Simulation summary

Pb3Hg2ZnTe6 [P3m1]; DFT (PBE); conduction-band effective mass 0.15 m₀
Fe3TlTe3 [P63/m], +2.4% uniaxial strain along [0001], other dimensions held; DFT-LDA; DOS within ~0.4 eV of EF 0.704 states/eV per atom; spin polarization near the Fermi level 38.38 %; max. atomic spin moment ms 2.036 μ_B
AlBNP [P-6m2, No. 187], biaxial ε∥ = +1.5%, (0001) plane; PBE+D3(BJ); energy relative to the unstrained structure 11.19 meV/atom; mean biaxial stress (tension positive) 8.341 GPa
TiSSe, sheet, +1.5% in-plane uniaxial strain perpendicular to the shortest lattice vector; GFN1-xTB (tight binding); energy relative to the unstrained structure 0.941 meV/atom; uniaxial stress (tension positive) 0.604 N/m
Bi2TaNbO8 [Pm, No. 6], uniaxial strain ε = -3% along [100]; DFT (PBEsol); volume 13.6 Å³/atom
cubic AlF3; DFT (PBEsol) (remark: doubtful); direction-averaged hole mass mh (harmonic mean) 2.231 m₀
AlB5P6 [P-62m, No. 189], at 4 GPa; PBE+D3(BJ) (remark: doubtful); DOS within ~0.4 eV of EF 0.102 states/eV per atom
Hf2Nb [P-3m1, No. 164]; PW91; DOS within ~0.2 eV of EF 0.940 states/eV per atom
SnC [P63mc, No. 186], initial space group P63mc; HSE03; calculated band gap 1.45 eV
SnSe [P63mc]; rev-vdW-DF2; volume 34.2 Å³/atom [experimental value: SnSe (Fm-3m): volume = 27.27 Å³/atom (diffraction)]
Mg4MoN4 [P-43m, No. 215]; DFT (PBEsol) (remark: doubtful); max. atomic spin moment ms 1.056 μ_B
Ag7Mg [P-6m2, No. 187]; PET-OMat-S (machine-learned potential); E_form -0.09 eV per atom
CaCd2PSb [P3m1, No. 156]; MACE-MPA-0 (machine-learned potential); bulk elastic modulus 42 GPa
SnGeSiSe6 [P2, No. 3]; DFT (PBEsol); ρ_calc 3.622 g/cm^3; avg. NN distance rNN 2.352 Å; cell parameter a 6.833 Å; lattice constant b 7.592 Å; c lattice constant 6.961 Å; conventional-cell β 118.3 °
Y2Sc4AlN7 [Imm2, No. 44], uniaxial strain ε = +1% along [100]; DFT (PBE); cell parameter a 3.265 Å; lattice constant b 4.622 Å; c lattice constant 22.66 Å; ρ_calc 4.686 g/cm^3; avg. NN distance rNN 2.247 Å; minimum first-shell distance around N 2.151 Å
Li7TaO6 [R3], +3% uniaxial strain along [0001]; HSE06@PBE; calculated direct gap Eg,dir 6.725 eV